formula; symmetry; case; experiment; functional; remark; result
orthorhombic Li1 S2 Sb1; Pnma; -; -; M06-SX; -; "onset of strong absorption (10 per μm) 3.058 eV; reflectance at 589 nm 24.36 %; refractive index at 589 nm 2.949; extinction coefficient at 589 nm 0.000; refractive index at 193 nm 1.540; extinction coefficient at 193 nm 2.043"
cadmium gallium oxide spinel; -; 4 GPa; CdGa2O4 (Fd-3m) at ambient pressure: band gap = 3.5 eV (powder, diffuse reflectance); HSE06; -; theoretical band gap 3.51 eV
hexagonal indium monobismuthide (InBi); P-6m2; -; InBi (P4/nmm): volume = 29.88 Å³/atom (diffraction); PBEsol; -; volume 28.6 Å³ per atom
Sn3CdS4; Pm-3m; -; -; PET-OMat-S (machine-learned potential); -; bulk modulus 58 GPa
trigonal Li1 P2 Pd2 Sm1; P-3m1; ε_[1-100] = +2.4%, uniaxial; -; PBEsol; -; net magnetic moment 0.92 μB per atom
monoclinic Mo3 S3 Se2 Te1; Cm; -; -; rev-vdW-DF2; doubtful; mean electron effective mass 0.62 electron masses
tetragonal Cu2 O4 Sc1; I4_1/a; -; -; HSE06; -; formation energy -1.61 eV per atom
rhombohedral Mg1 S6 Se1 Zn6; R3m; 1.5 GPa; -; HSE06; -; theoretical band gap 2.83 eV
rhombohedral La1 P2 Y1; R-3m; -; -; PBEsol; -; formation energy -1.61 eV per atom
tetragonal Co4 Hf3 V1; P4/mmm; -; -; LDA; doubtful; lowest optical phonon at the zone centre (negative if imaginary) 47.20 cm⁻¹
CsRbK2Ca4Bi4; I4mm; -; -; SevenNet-l3i5 (machine-learned potential); -; bulk modulus 15 GPa
monoclinic benzene (C6H6); P2_1/c; under biaxial strain of +3% in the (001) plane; -; DD-PBE0; -; theoretical smallest direct gap 7.128 eV